DFT results

formula	symmetry	system	functional	remark	result	measured
WSeTe	P63mc	+2% uniaxial strain along [11-20], other dimensions held	GW (G0W0@PBE)	-	calculated smallest direct gap 1.618 eV	-
zinc-blende BP	F-43m	-	GGA-PBE	-	Hill-averaged Poisson ratio 0.123; calculated Vickers hardness (empirical relation) 24.54 GPa; polycrystalline longitudinal elastic wave velocity vl 11.32 km/s; polycrystalline shear wave velocity 7.421 km/s; θD^el 1064 K	Poisson's ratio = 0.19, Knoop hardness = 3200 kgf/mm² (100 g load), Debye temperature = 985 K
α-tungsten diphosphide	-	(001) biaxial strain, ε = -1.5%	GGA-PBE	-	V/N 14.6 A^3/atom	unstrained WP2 (C2/m): volume = 14.60 Å³/atom (diffraction)
Sn2FeNbO6	P4/mmm, No. 123	-	PET-OMat-S (machine-learned potential)	-	V/N 13.1 A^3/atom	-
lead bromide iodide	P4/nmm, No. 129	-	LDA	without LO-TO splitting	highest-frequency Γ mode without LO–TO splitting 121 cm⁻¹	-
PbSnBi2	P3m1, No. 156	-	GGA-PBE	doubtful	mean Fermi speed 5.730 10⁵ m/s	-
bcc tantalum	-	-	GGA-PBEsol	-	K0 207 GPa	bulk modulus = 200 GPa (300 K)
Gd3Co2B6	P63/m, No. 176	-	PBE+U	-	net spin moment 2.02 μB per atom	-